Calculated properties

Crystal & Symmetry & System & Functional & Remark & Volume [Å3/atom] & measured \\
\hline
VSiC$_{2}$ & P3m1 & - & PET-MAD-S 1.6 (machine-learned potential) & - & 10.9 & - \\
ZrTi3O8 & P-4m2 & -2.4% biaxial strain in the (110) plane & rigid-ion Morse (force field) & - & 11.9 & - \\
La2LuTaO7 & Cmmm & - & GGA-PBEsol & - & 14.3 & - \\
Cs$_{2}$PbO$_{3}$ & Cmc2$_{1}$ & under 2 GPa & PBEsol+D3 & - & 20.7 & - \\
AuAsSn$_{2}$O$_{6}$ & Pmm2 & - & GGA-PBEsol & - & 13.1 & - \\
Nb$_{3}$Sb & Pm$\bar{3}$n & (001) biaxial strain, ε = -0.8% & SevenNet-l3i5 (machine-learned potential) & - & 18.6 & unstrained Nb3Sb (Pm-3n): volume 18.24 Å³/atom (diffraction) \\
RhCuAl$_{4}$ & P4/mmm & under 2.5 GPa & PW91 & - & 16.5 & - \\
Ta$_{2}$CSi & R$\bar{3}$m & - & r²SCAN & - & 14.0 & - \\
rock-salt scandium nitride & - & (111) biaxial strain, ε = +1% & GGA-PBE & - & 11.7 & unstrained ScN (Fm-3m): volume 11.39 Å³/atom (diffraction) \\
Cu$_{8}$O$_{3}$S & P$\bar{4}$2m & - & MACE-MPA-0+D3(BJ) (machine-learned potential) & doubtful: it relaxed to a cell whose proportions differ from the given one's by over 8% & 13.9 & - \\
Li$_{3}$Ti$_{2}$Ir$_{3}$B & R3m & - & GGA-PBEsol & - & 12.6 & - \\
PtCu & P4/mmm & under 6 GPa & WC & - & 13.0 & - \\